Calculated properties

GeSiCSn (I2_12_12_1) by GW (G₀W₀@r²SCAN) => computed minimum direct energy gap 1.210 eV
Mg2ScBiO6 (R3) by HSEsol => computed minimum direct energy gap 3.897 eV, harmonic mean of the directional hole effective masses 2.171 mₑ
AlN (Fm-3m), -1% uniaxial strain along [110] by PBEsol => computed minimum direct energy gap 5.705 eV; vs expt.: AlN (F-43m): smallest direct gap = 5.93 eV (film, spectroscopic ellipsometry)
CdHgZn2S3Se (Cm) by r²SCAN+rVV10 => computed minimum direct energy gap 1.205 eV
InSb (P4_2/mnm) by r2SCAN (remark: doubtful: the gap is so narrow that the bands may be crossed or inverted) => computed minimum direct energy gap 0.093 eV; vs expt.: InSb (zincblende, F-43m): band gap = 0.17 eV (300 K)
SrInAlF6 (P312) by DD-r²SCANH => computed minimum direct energy gap 7.050 eV
WMoAs2Br2 (P3m1), -2% (0001) biaxial strain by evGW0@PBEsol => computed minimum direct energy gap 1.335 eV
GaInPAs (Pmm2) by AM05 => computed minimum direct energy gap 0.288 eV
C10H8Br2Cl2N2Pd (P-1), at 2 gigapascals by sX-LDA => computed minimum direct energy gap 3.458 eV
Ga3Al2AsNP3 (C222_1), +1% (001) biaxial strain by PBEsol => computed minimum direct energy gap 0.990 eV
Al4P3As (R3m) by GW (G₀W₀@r²SCAN) => computed minimum direct energy gap 3.129 eV
C4H8N2O3 (P21), at 2 GPa by vdW-DF3-opt1 => computed minimum direct energy gap 4.438 eV